Computed values

| compound | symmetry | system | measured | theory | remark | mean atomic volume [A^3/atom] |
|---|---|---|---|---|---|---|
| tetragonal MnSr2O4 | I4/mmm | biaxial ε∥ = +1.2%, (100) plane | unstrained MnSr2O4 (I4/mmm): volume = 12.80 Å³/atom (diffraction) | SevenNet-l3i5 (machine-learned potential) | not the ground state | 13.6 |
| Ge3Se4 | Pbam | - | - | DFT (PBEsol) | - | 23.6 |